Simulation summary

Formula; Symmetry; Theory; Atomic volume [Å³/atom]; measured
YbPdAuSi2; I-4m2; DFT-r2SCAN; 17.6; -
Zr5CrSb2; I4/mcm; DFT-r2SCAN; 21.6; -
C15H14BrNO; P-1; r²SCAN+rVV10; 9.6; -
yttrium francisite (YCu3O2(SeO3)2Cl); -; DFT-r2SCAN; 13.9; -
CrNi3Pd12; P4/mmm; DFT-r2SCAN; 14.2; -
Mg2Pd8Sn; C2/m; DFT-r2SCAN; 15.6; -
ZnTa4Te4Se4; F-43m; r²SCAN+rVV10; 24.7; -
K6PuO6; R-3; DFT-r2SCAN; 18.7; -
Fr2PdBi2; Cmcm; r²SCAN+rVV10; 41.6; -
Y2Zn4Al3; Cmce; DFT-r2SCAN; 18.4; -
FeNi; P4/nmm; DFT-r2SCAN; 11.2; FeNi (P4/mmm): volume 11.49 Å³/atom (diffraction)
NaGdHgPb; F-43m; DFT-r2SCAN; 26.5; -